Calculated properties

Task: estimate the PBEsol result for Fe2Si (space group P4/mmm) (no spin).
Answer: density of states within about 0.4 eV of the Fermi level 1.179 states/eV per atom and energy relative to the ferromagnetic start 117.4 meV per Fe atom

Q: What does PBEsol give for Ga7N2As3Sb2 (space group R3m) (at 2 GPa)?
A: The volume is 20.3 Å³ per atom.

Q: What does HISS give for ordered V₃Sn₀.₅Si₀.₅ (space group Pm-3, cubic) (remark: doubtful: the cells may be in different spin or electronic states, so their differences needn't come from the stated change)?
A: The density of states within about 0.2 eV of the Fermi level is 0.928 states/eV per atom.

Q: What does MACE-MPA-0 (machine-learned potential) give for Ta₂Ir₂Zn (space group P4/mbm, tetragonal) (remark: without LO-TO splitting)?
A: The top optical phonon is 171 cm⁻¹.

Task: estimate the r2SCAN result for Pt₆Ag₂Zn (space group Fmmm, orthorhombic).
Answer: lattice constant a 3.906 Å, lattice constant b 11.77 Å, lattice constant c 12.08 Å, density 17.36 g/cm³, mean distance to the nearest neighbour 2.754 Å and shortest distance from Ag to its first shell of neighbours 2.758 Å

Task: estimate the MACE-MPA-0 (machine-learned potential) result for Cr₂NiB₂ (space group Immm, orthorhombic).
Answer: shear modulus (Hill average) 169.2 GPa, Young's modulus (Hill average) 421.4 GPa, Poisson's ratio (Hill average) 0.245, longitudinal speed of sound in a polycrystal 8.454 km/s, transverse speed of sound in a polycrystal 4.913 km/s and elastic Debye temperature 788.2 K

Task: estimate the r2SCAN result for ordered PbS₀.₄Se₀.₂Te₀.₄ (space group I4mm, tetragonal) ((110) in-plane biaxial strain of +2%) (remark: doubtful).
Answer: hole mass (harmonic mean over directions) 0.347 m_e

In the lab, NiAl (Pm-3m) shows a volume of 11.96 Å³/atom (diffraction).
Q: What does PBEsol give for B2 NiAl (space group Pm-3m, cubic)?
A: The volume is 11.7 Å³ per atom.

Q: What does MACE-MPA-0 (machine-learned potential) give for WPt₂Al₄ (space group R-3m, rhombohedral)?
A: The bulk modulus is 185 GPa.

Q: What does PBEsol give for SrBi₂TiO₆ (space group R3, rhombohedral)?
A: The onset of strong absorption (10 per μm) is 2.882 eV, the reflectance at 589 nm is 23.34 %, the refractive index at 589 nm is 2.869, the extinction coefficient at 589 nm is 0.000, the refractive index at 193 nm is 1.714 and the extinction coefficient at 193 nm is 1.765.

Task: estimate the PBEsol result for AgInBi (space group R3m, rhombohedral).
Answer: density of states within about 0.2 eV of the Fermi level 0.404 states/eV per atom

Task: estimate the PBEsol+D3(BJ) result for SbSe₂ (space group C2/m, monoclinic).
Answer: volume 24.2 Å³ per atom

Q: What does DD-RSH-CAM give for C₂F₆Hg₂O₆S₂ (space group P-1, triclinic)?
A: The calculated band gap is 6.93 eV.

Q: What does SevenNet-l3i5 (machine-learned potential) give for Mg₂ScVO₆ (space group R3, rhombohedral)?
A: The shear modulus (Hill average) is 61.48 GPa, the Young's modulus (Hill average) is 160.0 GPa, the elastic constant C11 is 248.9 GPa, the elastic constant C12 is 120.4 GPa, the elastic constant C13 is 72.56 GPa and the elastic constant C33 is 199.7 GPa.

When LiGaS2 (Pna21) is measured, the volume is 20.01 Å³/atom (diffraction).
Task: estimate the SOGGA result for LiGaS2 (space group P-4m2).
Answer: volume 19.3 Å³ per atom

Q: What does HISS give for Co₄NiCu₅ (space group P3m1, trigonal)?
A: The net moment is 0.87 μB per atom.

Task: estimate the AM05 result for YCr2Si2 (space group I4/mmm) (+2% biaxial strain in the (001) plane).
Answer: net moment 0.00 μB per atom

Task: estimate the MACE-MPA-0 (machine-learned potential) result for Ta3NbO5 (space group Cm) (remark: doubtful: it relaxed to a cell whose proportions differ from the given one's by over 8%).
Answer: volume 12.0 Å³ per atom

Task: estimate the PBEsol result for GeTiO₄ (space group C2, monoclinic) (in the GeSiO₄ lattice) (remark: doubtful).
Answer: hole mass (harmonic mean over directions) 4.197 m_e

Task: estimate the HSE06 result for Mg₂Zn₄Se₄TeS (space group Cm, monoclinic).
Answer: calculated band gap 2.58 eV

Task: estimate the PBEsol result for Ag3GeS4 (space group Pmn21).
Answer: volume 21.5 Å³ per atom

In experiments on FeCoPdNi (alloy, Fm-3m), the saturation moment per atom is 1.453 μB (50 K, isothermal magnetization).
Task: estimate the LDA result for FeCoPdNi (space group P2/m, monoclinic).
Answer: net moment 1.34 μB per atom

Q: What does PBEsol give for ordered Sc₀.₂₅In₀.₂₅Al₀.₅N (space group P3m1, trigonal)?
A: The calculated band gap is 1.67 eV.

Q: What does HSE06 give for Ti₂WCo₃AlGe₂ (space group Pm, monoclinic)?
A: The net moment is 0.32 μB per atom.